Calculated properties

We ran PET-OMat-S (machine-learned potential) on tetragonal Ag$_{4}$Cu$_{2}$Ga in I4/mmm and found that its formation energy is 0.11 eV/atom.

When rhombohedral CsBrF$_{6}$ in R$\bar{3}$m (biaxial ε$_{∥}$ = +0.75%, (11$\bar{2}$0) plane) is calculated with r2SCAN (remark: without LO-TO splitting), the highest zone-center phonon frequency is 559 cm-1. Experimentally, unstrained CsBrF6 (R-3) has a highest zone-centre phonon of 562 cm⁻¹ (powder, Raman).